[r2SCAN+U+rVV10] SrCoI4 in I41/a: mean atomic volume = 37.5 Å³/atom
[DFT-r2SCAN] BaCu2O3 in Cmmm: formation enthalpy = -1.49 eV atom⁻¹
[DFT-r2SCAN] NaReN2 in P-6m2: total magnetic moment per atom = 0.00 μB per atom
[DFT-PBEsol] monoclinic CuF2: calculated minimum direct energy gap = 0.50 eV
[DFT-r2SCAN] RaSrCrTaO6 in F-43m: density = 8.22 g/cm3, cohesive energy = 6.23 eV atom⁻¹
[DFT-PBE] NdB4 in P4/mbm (remark: 4f moments left out): total magnetic moment per atom = 0.00 μB per atom
[DFT-PBE] V11Ga2Al3 in P-4m2: decomposition energy (negative if stable) = 10 meV/atom, cohesive energy = 4.85 eV atom⁻¹, electronic density of states at the Fermi level N(E_F) = 1.23 per eV per atom
[DFT-r2SCAN] Na4LiF5 in R-3m: electronic contribution to the dielectric constant from r2SCAN = 1.85
[DFT-r2SCAN] MnFeGe in Pnma: mean atomic volume = 13.3 Å³/atom
[DFT-r2SCAN] BaMgMnN2 in P4/nmm: mean atomic volume = 15.2 Å³/atom
[GW (G0W0@r2SCAN)] LiSnN in P63mc, start: r²SCAN: calculated E_g = 1.74 eV
[DFT-r2SCAN] Zr2CrFeGe2 in P21/m: density = 7.20 g/cm3, decomposition energy (negative if stable) = 18 meV/atom, cohesive energy = 5.14 eV atom⁻¹, electronic density of states at the Fermi level N(E_F) = 0.47 per eV per atom
[r2SCAN+rVV10] Cs4CoSe2I2 in Immm: density = 4.43 g/cm3, decomposition energy (negative if stable) = 50 meV/atom, cohesive energy = 3.14 eV atom⁻¹
[r2SCAN+U] MgCoF5 in C2/c: density = 3.54 g/cm3, decomposition energy (negative if stable) = 37 meV/atom
[DFT-r2SCAN] orthorhombic Zr3N4: mean atomic volume = 12.4 Å³/atom [lab value: Zr3N4 (I-43d): volume = 10.94 Å³/atom (diffraction)]
[DFT-r2SCAN] FeNiAl2 in P4/mmm: mean atomic volume = 11.8 Å³/atom